{"formula": "CaLa2Cu2O6", "sg": "I4mm", "xc": "r²SCAN", "density [g/cm³]": 6.24, "energy above competing phases [meV/atom]": 71, "cohesive energy [eV/atom]": 5.65}
{"formula": "GdNb3Mo2H4", "sg": "P4/mmm", "xc": "r²SCAN", "volume [Å³ per atom]": 12.4}
{"formula": "BaSrHf2O6", "sg": "Imm2", "xc": "r²SCAN", "formation energy [eV per atom]": -3.64}
{"formula": "KNa2AuO2", "sg": "Pnnm", "xc": "GGA-PBE", "volume [Å³ per atom]": 18.9, "expt.": "volume = 18.71 Å³/atom (diffraction)"}
{"formula": "CoTcI6", "sg": "R3", "xc": "r2SCAN+U+rVV10", "remark": "the magnetic order is undecided", "largest atomic moment [μB]": 2.60, "magnetisation [T]": 0.00}
{"formula": "Mg2In2Te5", "sg": "P2_1", "xc": "GGA-PBE", "volume [Å³ per atom]": 36.4}
{"formula": "NaNiV2O6", "sg": "Immm", "xc": "the learned potential PET-OMATPES, at its own relaxed structure and not DFT's", "volume, as a learned potential alone relaxes it [Å³ per atom]": 9.57, "formation energy, as a learned potential alone relaxes it [eV per atom]": -2.159, "energy above rivals, as a learned potential alone relaxes it [meV per atom]": 76}
{"formula": "molybdenum sulfide selenide (MoSeS)", "sg": "P3m1", "xc": "r2SCAN+D4", "calculated least direct gap [eV]": 0.91}
{"formula": "Ir6PtB3", "sg": "R3m", "xc": "r²SCAN", "volume [Å³ per atom]": 12.2}
{"formula": "NaBiTi2O6", "sg": "R3", "xc": "HSE06", "calculated band gap [eV]": 3.98, "expt.": "NaBiTi2O6 (alloy, R3c): band gap = 3.26 eV (diffuse reflectance)"}
{"formula": "K3NaVBr6", "sg": "R-3m", "xc": "r2SCAN+U", "calculated least direct gap [eV]": 3.20}
{"formula": "vanadium diiodide (VI2)", "sg": "Fd-3m", "xc": "r2SCAN+U+rVV10", "net magnetic moment [μB per atom]": 0.00}
{"formula": "MgCo2V2O8", "sg": "C2/m", "xc": "r2SCAN+U", "remark": "the magnetic order is undecided", "net magnetic moment [μB per atom]": 0.00}
{"formula": "ZnBe4O5", "sg": "Pna2_1", "xc": "HSE06", "volume [Å³ per atom]": 7.7}
{"formula": "CoMn3O4", "sg": "Cmmm", "xc": "r2SCAN+U", "net magnetic moment [μB per atom]": 0.00}
{"formula": "CuCl2·2H2O", "sg": "Pmna", "xc": "r2SCAN+rVV10", "volume [Å³ per atom]": 11.9, "expt.": "volume = 12.48 Å³/atom (diffraction)"}